- AgInPdPt (#47): optPBE-vdW (remark: doubtful) average electron speed at the Fermi level 5.481 10⁵ m/s
- Mg4Zn3O7 (R-3m), -2% biaxial strain in the (0001) plane: r²SCAN electron effective mass 0.38 m_e
- ordered In0.5Ga0.5P (#156), -3% biaxial strain in the (0001) plane: r²SCAN calculated smallest valence-to-conduction band gap at the same k-point 1.131 eV [measured: unstrained In0.5Ga0.5P (alloy, F-43m): band gap 1.9 eV (295 K)]
- SbScSe3 (#11): rVV10 volume 27.1 Å^3/atom
- As2B2InN (#156): r²SCAN density of electronic states g(E) within roughly 0.4 eV on either side of the Fermi level 0.171 states/eV per atom
- ordered InP0.6Sb0.4 (#44): PET-MAD-S 1.6 (machine-learned potential) formation energy from the elements -0.28 eV atom⁻¹
- I (#139): HSE06+D3(BJ) (remark: doubtful) average electron speed at the Fermi level 16.26 10⁵ m/s
- CGa2GeTi4 (#164): r²SCAN lattice parameter a 3.016 Å, unit-cell parameter c 15.32 Å, mass density 5.718 g/cm³, mean distance to the closest neighbouring atom 2.511 Å